Q: What does r²SCAN give for Rb2Cu2SSe in Amm2 (remark: without LO-TO splitting)?
A: The maximum zone-center phonon frequency (no LO-TO splitting) is 405 1/cm.

Q: What does BLYP give for Ni2PtMo in Pmm2 (remark: doubtful: it includes the strain energy of another functional's geometry)?
A: The ΔHf is 0.0 eV per atom.

Task: estimate the AM05 result for AlNaRbCsH6 in F-43m (+1% isotropic strain within the (001) plane).
Answer: atomic volume 15 Å3/atom

Task: estimate the r2SCAN+SOC result for GaLa2Si in Pmc21.
Answer: D(E) averaged from about 0.2 eV below to about 0.2 eV above EF 0.894 states/eV per atom

Q: What does r²SCAN give for ZrTiO4 in C2 (+3% biaxial strain in the (001) plane, other dimensions held)?
A: The average nearest-neighbour interatomic distance is 1.934 Å, the shortest center-to-vertex distance in the O coordination polyhedron is 1.846 Å and the longest O bond length in the first coordination shell is 2.267 Å.

Q: What does TPSS give for WIrO5 in Amm2?
A: The D(E) averaged from about 0.2 eV below to about 0.2 eV above EF is 0.238 states/eV per atom.

Task: estimate the GGA-PBEsol result for RhPtScMg in F-43m.
Answer: bulk modulus B 145 GPa

Experiment gives CoCa2O3 (Cm) a volume of 19.71 Å³/atom (diffraction).
Task: estimate the HSE result for CoCa2O3 in Immm.
Answer: atomic volume 12 Å3/atom